crystal & symmetry & functional & theoretical VBM–CBM gap [eV] & observed \\
\hline
PdSr$_2$O$_3$ & Immm & HSE & 2.04 & - \\
P & C2/m & HSE06+D3 & 2.72 & P (bulk phosphorene (black phosphorus)): band gap = 0.3 eV (298 K, bulk) \\
K2NiF4-type SnBa$_2$O$_4$ & - & r²SCAN & 3.42 & - \\
Ruddlesden-Popper TiSr$_2$O$_4$ & I4/mmm & HSE & 3.54 & band gap = 3.33 eV (Ruddlesden-Popper n=1 layered perovskite, tetragonal, powder, UV-Vis diffuse reflectance) \\